Calculated properties

SnSi3O8 in C2
functional: PBE
mh* (harmonic average over directions): 3.769 m₀

tantalum pentoxide in Pmmn, uniaxial strain ε = -3% along [001]
functional: GLLB-SC
mh* (harmonic average over directions): 2.076 m₀

GaInSSe in P-6m2
functional: rVV10
unit cell dimension a: 3.877 angstrom
lattice parameter c: 16.27 angstrom
D_calc: 4.635 g/cm³
average distance from each atom to its closest neighbor: 2.545 angstrom

Sn2STe in Pm, biaxially strained by -1.5% in the (010) plane
functional: PBEsol
strain energy: 2.906 meV atom⁻¹
avg. in-plane stress (+ = tension): -0.950 GPa

TiO2 in P3221, +1.6% biaxial strain in the (0001) plane
functional: PBE
theoretical smallest direct gap: 3.369 eV
lab value: unstrained TiO2 (anatase, I41/amd): smallest direct gap = 3.5 eV

MoSnS3Se in P3m1, under 1.5 GPa
functional: B3LYP
theoretical Eg: 0.00 eV

silica in I4/mmm
functional: r2SCAN
volume: 17.4 Å³/atom
lab value: SiO2 (P3221): volume = 13.03 Å³/atom (diffraction)

RuRhPtNi intermetallic in Pmmm
functional: SevenNet-0 (machine-learned potential)
compression modulus: 253 GPa

lanthanum tantalate in Pmn21
functional: PBE
volume: 24.6 Å³/atom
lab value: LaTaO4 (Cmc21): volume = 13.72 Å³/atom (diffraction)

tin monoxide in Cmc21, under 1 GPa
functional: PBE+D3(BJ)
mh* (harmonic average over directions): 0.917 m₀

RbScO2 (rubidium scandium oxide) in P63/mmc
functional: PET-MAD-S 1.6 (machine-learned potential)
volume: 14.7 Å³/atom
lab value: volume = 14.63 Å³/atom (diffraction)

SiMoN2Br4 in Amm2
functional: LDA
electron effective mass: 1.07 m₀